Crystal  Space group  Case  Functional  Volume [Å³ per atom]  observed
orthorhombic tridymite (SiO2)  C222_1, no. 20  (001) in-plane biaxial strain of +1.2%  DFT (PBE)  16.1  unstrained SiO2 (C2221): volume 15.08 Å³/atom (diffraction)
1T-IrTe2  -  (11-20) in-plane biaxial strain of +0.75%  rev-vdW-DF2  26.0  unstrained IrTe2 (C2): volume 23.77 Å³/atom (100 K, diffraction)
TiSiO4  Cmmm, no. 65  (001) in-plane biaxial strain of -0.75%  PET-MAD-S 1.6+D3(BJ) (machine-learned potential)  8.9  -
Rh2CuAl2  P3m1, no. 156  -  DFT (PBEsol)  14.8  -